At the r2SCAN+rVV10 level, one HF molecule on free-standing monolayer h-BN with a ten-atom hole (two fused rings) whose 8 rim atoms each carry one H (saddle-point configuration for permeation, upper denotes one of the optimized defect's two different faces) shows a height of its centre of mass above the sheet's mid-plane of 0.35 Å, an in-plane separation between the molecular center of mass (COM) and the center of the defect of 0.32 angstrom, an acute angle between the line from the molecule's F to its H and the sheet's normal of 87 degrees, a net molecular charge (Bader) of -0.04 e, a shortest distance from the molecule's H to the sheet's H of 1.64 Å and a shortest contact distance d_min from F in the molecule to H in the sheet of 2.10 angstrom.
At the r2SCAN level, a Ga atom (bonded to 4 O; 2.50 Å from the defect) at interstitial H (charge -1; as a hydroxyl; nearest metals Ga at 2.5 Å, In at 2.8 Å, Zn at 2.8 Å, Zn at 3.2 Å and Ga at 3.3 Å) in amorphous 3:1:2 indium-gallium-zinc oxide (remark: not checked against measurements; a learned potential made the glass; it may ionize in a larger cell; metals trap two of the electrons, and in HSE06 such forms are almost never as stable as charge +1; without the cell's charged background, about 0.2 eV higher per unit of positive charge; with the core hole its sign may differ) shows a Ga 1s XPS binding energy shift (initial-state approximation) referenced to the mean of all Ga sites in the defect-free film of 0.60 eV and a Ga 1s binding energy shift in the initial-state approximation, relative to the same atom without the defect of 0.52 eV.
At the LAK on r2SCAN geometries level, an In atom (neighbours O at 2.08, 2.09, 2.13, 2.20, 2.25 and 2.55 Å; nearest metal Ga at 2.98 Å; 4.0 Å from the defect) at an O vacancy (charge +1; the missing O was bonded to 1 In and 3 Ga; nearest metals Ga at 2.1 Å, In at 2.1 Å, Ga at 2.2 Å, Ga at 2.4 Å and Ga at 3.2 Å) in amorphous In-Ga oxide (In:Ga = 1:2) (remark: not checked against measurements; a learned potential made the glass; it may ionize in a larger cell; the isotropic part lacks core polarization; this form is never the stable one in HSE06) shows an isotropic ¹¹⁵In HFCC of 68.0 MHz, a ¹¹⁵In hyperfine coupling tensor principal component (smallest in magnitude) of 67.4 MHz, an intermediate-magnitude principal value of the ¹¹⁵In hyperfine tensor of 67.5 MHz and a principal hyperfine parameter A_ii of ¹¹⁵In (largest in magnitude) of 69.1 MHz.
At the r2SCAN-D4//ωB97X-D3(BJ) level, the vapor-phase elimination of atomic Cl from AuCl(PH₃) to give Au(PH₃) (remark: not checked against measurements) shows an energy required to break the bond at T = 0 K of 4.47 eV.
At the r2SCAN+rVV10 level, Sn_ad on free-standing ML 2H-MoS₂ (remark: not checked against measurements) shows a formation energy of the neutral defect relative to α-Sn of 2.27 eV.
According to r2SCAN + Boltzmann transport with electron-phonon scattering, L12 TaRh₃ (remark: this method missed its lab check on Hall coefficients for a constant mean free path) has an ordinary R_H (295 K, B → 0) of 3.96 ×10⁻¹⁰ m³/C and a phonon-limited μ_H(295 K) of 48 cm²/Vs.
At the r2SCAN level, ScPd2Ga (Fm-3m) (remark: the lattice has imaginary phonons at 295 K in one or more functionals) shows a lattice constant a of 6.336 angstrom. In experiments on it, a = 6.331 Å (polycrystal, Guinier powder XRD).
According to r2SCAN, P on the Sc sublattice at the Σ5 (210)[001] symmetric tilt GB of Cu3Au-type Al₃Sc (solute at the Sc site with the most free volume, 1 atom per 1.12 nm²) (remark: not checked against measurements; the solute relaxes over 1 Å off that site) has a segregation energy from substitutional solution in the Al₃Sc bulk (negative when the solute is bound) of -1.17 eV.
At the r2SCAN-D4//ωB97X-D3(BJ) level, the gas-phase reaction C6H5NH2 + Si(CH3)(OSiH3)3 → CH4 + Si(OSiH3)3(NHC6H5) (second reactant: a molecular model of a methyl; surface modeled: a low-k organosilicate) (remark: not checked against measurements) shows an enthalpy of reaction at 298 K of -72.0 kJ/mol.
At the r2SCAN level, the asymmetric 85° grain boundary (1 -1 0 1)/(-5 6 -1 -7) in hcp Ru shows a distance from the center of the largest interstitial hole to the nearest nucleus of 2.07 angstrom.
According to transition-state theory on RPBE//r2SCAN+rVV10, the reaction PH3(g) → PH2* + H* (dissociative adsorption; PH2 goes to the Si atom and H to the Ge atom) at the two atoms of one dimer (bare Si and bare Ge) on otherwise H-terminated Si(001)-(2×1) (2.36 nm² slab cell) (remark: r2SCAN+rVV10 missed its lab check on barriers) has a log10 of the reaction rate per free site in s⁻¹ from the gas at 1 Torr and 400 °C of 1.2, a log10 of the reaction rate per free site in s⁻¹ from the gas at 1 Torr and 600 °C of 1.5, a log10 of the reaction rate per free site in s⁻¹ from the gas at 1 Torr and 800 °C of 1.7, a log10 of the reaction rate per free site in s⁻¹ from the gas at 1 Torr and 1000 °C of 1.9, a log10 of the rate constant in s⁻¹ from the adsorbed state at 400 °C of 7.6 and a log10 of the rate constant in s⁻¹ from the adsorbed state at 600 °C of 8.7.
At the transition-state theory on HSE06-D3(BJ)//r2SCAN+rVV10 level, the etch step (*Si)SiBr3 + *Si-Br → *Si-*Si + SiBr4(g), where the two that stay were already bonded before the step (SiBr4 leaving, with a neighbour's Br; once the site has reacted with 2 HBr) on Si(100)-(2×1):Br with one Br on each dimer atom (lateral cell area of 1.18 nm²) (remark: r2SCAN+rVV10 missed its lab check on barriers; includes the strain of a crowded layer) shows a log10 of the first-order rate constant k (s⁻¹) for crossing the barrier at 25 °C of -1.1, a log10 of the first-order rate constant k (s⁻¹) for crossing the barrier at 250 °C of 5.3 and a log10 of the first-order rate constant k (s⁻¹) for crossing the barrier at 600 °C of 8.8.